When Co3Mn4O14 (R3) is calculated with r²SCAN+U+rVV10, the volume is 10.2 Å³ per atom.
We ran r²SCAN on TaCrB2 (No. 63) and found that its volume is 9.8 Å³ per atom.
We ran HSE06 on ZrIrAl (No. 189) and found that its volume is 17.2 Å³ per atom.
When K2Se3S22 (No. 5) is calculated with r²SCAN+rVV10, the volume is 28.5 Å³ per atom.
We ran r²SCAN+rVV10 on Mg3SiPo (R-3m) and found that its volume is 26.5 Å³ per atom.
When MgTiGa2B3 (No. 164) is calculated with r²SCAN, the volume is 12.0 Å³ per atom.
When Ba4GeO3 (No. 63) is calculated with r²SCAN, the volume is 24.2 Å³ per atom.
We ran r²SCAN on InGaN2 (No. 115) and found that its volume is 13.4 Å³ per atom.
We ran r²SCAN on Zr5ZnSn3 (No. 63) and found that its volume is 21.7 Å³ per atom.
When YCuZr2O6 (R-3m) is calculated with r²SCAN, the volume is 12.9 Å³ per atom.
When BaAuAs (No. 194) is calculated with r²SCAN, the volume is 27.6 Å³ per atom.
When MgAl2O4 (Imma) is calculated with r²SCAN, the volume is 9.3 Å³ per atom. Experiment gives MgAl2O4 (Fd-3m) a volume of 9.87 Å³/atom (diffraction).
We ran r²SCAN+rVV10 on Y2CClF (No. 156) and found that its volume is 17.9 Å³ per atom.
We ran HSE06 on AgCuBeGeTe4 (No. 82) and found that its volume is 27.2 Å³ per atom.
We ran r²SCAN+rVV10 on NaNbTe2 (No. 160) and found that its volume is 25.1 Å³ per atom.
We ran r²SCAN on TaFeSi2 (No. 55) and found that its volume is 12.9 Å³ per atom.
We ran HSEsol on Ag7MgBeAl7Te16 (No. 3) and found that its volume is 29.5 Å³ per atom.
When Al4Ge3O12 (No. 12) is calculated with r²SCAN, the volume is 9.7 Å³ per atom.
We ran r²SCAN on MnAl2Si (No. 194) and found that its volume is 13.7 Å³ per atom.
When Mo3SiAs3 (P63/m) is calculated with r²SCAN+rVV10, the volume is 19.2 Å³ per atom.
We ran r²SCAN+rVV10 on CeThO4 (No. 164) and found that its volume is 13.9 Å³ per atom.
We ran r²SCAN on NiCo2S4 (Fd-3m) and found that its volume is 14.4 Å³ per atom.
When RbK2SnBS5 (No. 8) is calculated with r²SCAN+rVV10, the volume is 28.9 Å³ per atom.
When Sc4Te5 (No. 87) is calculated with r²SCAN, the volume is 27.8 Å³ per atom.
When Fe3Se4 (No. 227) is calculated with r²SCAN, the volume is 20.2 Å³ per atom. As measured, Fe3Se4 (C2/m) has a volume of 17.70 Å³/atom (diffraction).
We ran r²SCAN on Sm3Co2Ge3 (No. 63) and found that its volume is 20.1 Å³ per atom.
When scheelite SrWO4 is calculated with r²SCAN+rVV10, the volume is 14.4 Å³ per atom.
We ran r²SCAN+rVV10 on Sc4InN5 (R-3m) and found that its volume is 11.6 Å³ per atom.
When Tl3VO4 (No. 44) is calculated with r²SCAN+rVV10, the volume is 18.9 Å³ per atom.
When Ca26ThC27Se9 (No. 156) is calculated with B3LYP, the volume is 19.5 Å³ per atom.
When Rb3Hg2F7 (No. 63) is calculated with r²SCAN+rVV10, the volume is 19.1 Å³ per atom.
When Cs4Zr5O12 (No. 166) is calculated with r²SCAN+rVV10, the volume is 17.2 Å³ per atom.